DFT results

According to DFT-PBEsol, Co2Al3 (I4/mmm, #139) (at p = 4.5 GPa) has a length of lattice vector a of 2.908 Å, a length of lattice vector c of 13.94 Å, a calculated density of 5.602 g/cm3, an average nearest-neighbor distance ⟨dNN⟩ of 2.415 Å, a smallest first-neighbour distance of aluminum of 2.395 Å and a volume change of -2.647 %.

At the DFT-r2SCAN level, Sr2Pd2Al (Fdd2, #43) ((001) in-plane biaxial strain of -1%) shows a length of lattice vector a of 10.31 Å, a cell parameter along the b axis of 15.54 Å, a length of lattice vector c of 6.106 Å, a calculated density of 5.635 g/cm3, an average nearest-neighbor distance ⟨dNN⟩ of 2.781 Å and a smallest first-neighbour distance of palladium of 2.528 Å. Experimentally, Sr2Pd2Al (Fdd2) has a = 10.415, b = 15.582, c = 6.044 Å (293 K, diffraction, on the paper's own axes).

According to DFT-r2SCAN, Ta2Nb2VC5 (R3m) has a length of lattice vector a of 3.132 Å, a length of lattice vector c of 38.06 Å, a calculated density of 10.15 g/cm3, an average nearest-neighbor distance ⟨dNN⟩ of 2.193 Å, a smallest first-neighbour distance of niobium of 2.209 Å and a largest Nb–ligand distance in the first coordination shell of 2.252 Å.

At the DFT-r2SCAN level, In2Ga5P3As4 (R3m, #160) (at p = 3 GPa) shows a length of lattice vector a of 3.977 Å, a length of lattice vector c of 68.56 Å, a calculated density of 5.149 g/cm3, an average nearest-neighbor distance ⟨dNN⟩ of 2.413 Å and an average Ga-site bond length (4 nearest neighbors) of 2.412 Å.

At the r2SCAN+D3(BJ) level, C4Cl4S3 (P-1, #2) shows a length of lattice vector a of 7.523 Å, a cell parameter along the b axis of 7.872 Å, a length of lattice vector c of 8.579 Å, a calculated density of 2.083 g/cm3, an average nearest-neighbor distance ⟨dNN⟩ of 1.656 Å and a smallest first-neighbour distance of chlorine of 1.690 Å.

At the DFT-PBEsol level, Ta2MoPd9 (P4/mmm, #123) ((001) in-plane biaxial strain of +1.2%) shows a length of lattice vector a of 3.963 Å, a length of lattice vector c of 11.57 Å, a calculated density of 12.94 g/cm3, an average nearest-neighbor distance ⟨dNN⟩ of 2.726 Å, a smallest first-neighbour distance of palladium of 2.690 Å and a largest Pd–ligand distance in the first coordination shell of 2.803 Å.

According to DFT-r2SCAN, Ni3AgSb2Bi (Cm, #8) (uniaxial strain ε = -1.5% along [001]) has a length of lattice vector a of 12.58 Å, a cell parameter along the b axis of 4.128 Å, a length of lattice vector c of 4.966 Å, a calculated density of 9.630 g/cm3, an average nearest-neighbor distance ⟨dNN⟩ of 2.550 Å and a smallest first-neighbour distance of silver of 2.679 Å.

According to DFT-HSE06, Ca2BiNbO6 (C2/m) (-1% uniaxial strain along [010]) has a length of lattice vector a of 9.889 Å, a cell parameter along the b axis of 5.791 Å, a length of lattice vector c of 5.774 Å, a calculated density of 5.753 g/cm3, an average nearest-neighbor distance ⟨dNN⟩ of 2.086 Å and a smallest first-neighbour distance of calcium of 2.337 Å.